Simulation summary

monoclinic HfTi3Si2Ge2 (Pm), -2% uniaxial strain along [100] | PET-OMAD-S (machine-learned potential) | volume 15.5 Å3/atom
monoclinic LaLuSe3 (C2/m) | DFT-r2SCAN | volume 28.5 Å3/atom
rhombohedral ZrAgTeSe (R3m), at 8 GPa | PET-OMat-S (machine-learned potential) | volume 21.7 Å3/atom
Sc2Ga2P2SbAs (Pmm2) | DFT-PBE | volume 26.4 Å3/atom
rhombohedral Co3Sn2S2 (R-3m), spins alternating (0001) planes | DFT-PBEsol | volume 15.0 Å3/atom [observed: Co3Sn2S2 (R-3m): volume 15.54 Å³/atom (diffraction)]
rhombohedral ZrTiN2 (R-3m), -2.4% biaxial strain in the (0001) plane | SevenNet-0 (machine-learned potential) | volume 10.7 Å3/atom
monoclinic HfMoO5 (Pm), +0.75% biaxial strain in the (001) plane | DFT-PBEsol | volume 13.6 Å3/atom
tetragonal Nb3RuCN2 (I4mm) | rVV10 | volume 12.1 Å3/atom
orthorhombic SnSiGe2 (Pmm2), -1% biaxial strain in the (010) plane | PET-OMAD-S (machine-learned potential) | volume 24.5 Å3/atom
orthorhombic Sc3Co2Si3 (Cmcm), at 10 GPa | DFT-PBEsol | volume 14.3 Å3/atom
tetragonal LaNbO4 (P-4m2) | DFT-PBE | volume 12.9 Å3/atom [observed: LaNbO4 (C2/c): volume 13.95 Å³/atom (diffraction)]
VFe2Al (Fm-3m) | DFT-r2SCAN | volume 11.4 Å3/atom
tetragonal Zr2GeSiO8 (I-4), +1% biaxial strain in the (100) plane | rigid-ion Morse (force field) | volume 10.4 Å3/atom
Ge2TeSe (Pmc21) | rev-vdW-DF2 | volume 26.7 Å3/atom
Pd2AuAg (Pmm2) | DFT-PBEsol | volume 15.6 Å3/atom
monoclinic Sb2RuFeO6 (C2/m), at 5 GPa | PET-OMat-S (machine-learned potential) | volume 12.5 Å3/atom
tetragonal SrZnSbF (P4/nmm) | SevenNet-0+D3(BJ) (machine-learned potential) | volume 21.6 Å3/atom
rhombohedral AlCu (R-3m) | PET-MAD-S 1.6 (machine-learned potential) | volume 13.4 Å3/atom [observed: AlCu (C2/m): volume 14.03 Å³/atom (diffraction)]
tetragonal Sr2TiSnO6 (P4/mmm), P4/mmm order with 67% unlike pairs | PET-MAD-S 1.6 (machine-learned potential) | volume 12.7 Å3/atom
zinc-blende HfC, -1.2% uniaxial strain along [111] | rev-vdW-DF2 | volume 15.5 Å3/atom
orthorhombic Zr4TaNbMo2N8 (Fmm2), +2% biaxial strain in the (001) plane | PET-MAD-S 1.6 (machine-learned potential) | volume 11.4 Å3/atom
trigonal Cd2HgSeTe2 (P3m1) | DFT-PBEsol | volume 32.3 Å3/atom
rock-salt LaSe, at 1.5 GPa | DFT-PBE | volume 27.9 Å3/atom [observed: LaSe (Fm-3m) at ambient pressure: volume 27.65 Å³/atom (diffraction)]
monoclinic SiC (Cm) | MACE-MPA-0 (machine-learned potential) | volume 10.9 Å3/atom [observed: SiC (R3m): volume 10.33 Å³/atom (diffraction)]
tetragonal TaWC2 (P4/mmm), +0.75% biaxial strain in the (001) plane | PET-OMAD-S (machine-learned potential) | volume 10.7 Å3/atom
MoP (P63/mmc) | DFT-r2SCAN | volume 14.4 Å3/atom [observed: MoP (P-6m2): volume 14.35 Å³/atom (diffraction)]
monoclinic PtAs2 (C2/c) | PET-OMat-S (machine-learned potential) | volume 20.6 Å3/atom [observed: PtAs2 (Pa-3): volume 17.70 Å³/atom (diffraction)]
monoclinic Co4HfZrSi4 (C2/m), -1% biaxial strain in the (010) plane | DFT-r2SCAN | volume 13.0 Å3/atom
Pb4C3Ge (P-4m2), +3% biaxial strain in the (001) plane | revPBE+D3(BJ) | volume 22.4 Å3/atom
monoclinic GeSi3O8 (C2) | PET-OMAD-S (machine-learned potential) | volume 14.7 Å3/atom
tetragonal Sr2ZrNbO6 (P4/mmm) | DFT-r2SCAN | volume 13.7 Å3/atom
Si-I | Tersoff (force field) | volume 20.0 Å3/atom [observed: volume 20.02 Å³/atom (diffraction)]